| Compound | Space group | measured | Functional | Remark | Bulk modulus [GPa] |
|---|---|---|---|---|---|
| MoRhNi | P63/mmc | - | GGA-PBEsol | - | 269 |
| B6As5N | P31m, #157 | - | PET-OMAD-S (machine-learned potential) | - | 160 |
| Cd4STe3 | Pmm2, #25 | - | Stillinger-Weber (force field) | - | 46 |
| MgCdZn2O4 | I-42m | - | PET-MAD-S 1.6+D3(BJ) (machine-learned potential) | - | 132 |
| RhTaTi2 | P4/mmm, #123 | - | PET-OMat-S (machine-learned potential) | - | 163 |
| Ag2SbGaO4 | P-3m1, #164 | - | GGA-PBEsol | - | 113 |
| Zn3BeS4 | P-43m, #215 | - | LDA | - | 90 |
| AlPdHf4 | I422, #97 | - | GGA-PBEsol | - | 131 |
| GeSnS3Se | Pm, #6 | - | rVV10 | - | 38 |
| SnCuIrHf | I-4m2, #119 | - | PET-OMAD-S (machine-learned potential) | doubtful: the cell is unstable against strain in DFT | 168 |
| SnMg4SiO8 | F-43m, #216 | - | rigid-ion Morse (force field) | - | 149 |
| TaRhCu4 | F-43m | - | GGA-PBEsol | - | 220 |
| Sn2CSi5 | P-42m | - | SevenNet-0 (machine-learned potential) | - | 75 |
| Y6P3TeS2 | C2/m, #12 | - | PET-OMAD-S (machine-learned potential) | - | 88 |
| ZnBeS2 | P-4m2, #115 | - | optB88-vdW | - | 83 |
| Ir7Co | Fm-3m, #225 | - | PET-OMat-S (machine-learned potential) | - | 293 |
| Al5NP4 | I-4, #82 | - | PET-OMAD-S (machine-learned potential) | - | 98 |
| AgMgBr3 | R-3, #148 | - | GGA-PBEsol | - | 16 |
| InCu2BaS4 | I222, #23 | - | PET-OMat-S (machine-learned potential) | - | 54 |
| Pb4MgSe3S2 | Immm, #71 | - | GGA-PBEsol | - | 57 |
| In4CdP4Se | R3m, #160 | - | MACE-MPA-0 (machine-learned potential) | - | 61 |
| Ba2Bi2O2TeS2 | C2/m | - | GGA-PBEsol | - | 29 |
| Pb2AlTaO6 | Fm-3m | - | WC | - | 185 |
| cubic SnBaO3 | Pm-3m, #221 | bulk modulus 176 GPa (cubic perovskite, powder, 300 K, high-pressure synchrotron x-ray diffraction) | GGA-PBEsol | - | 152 |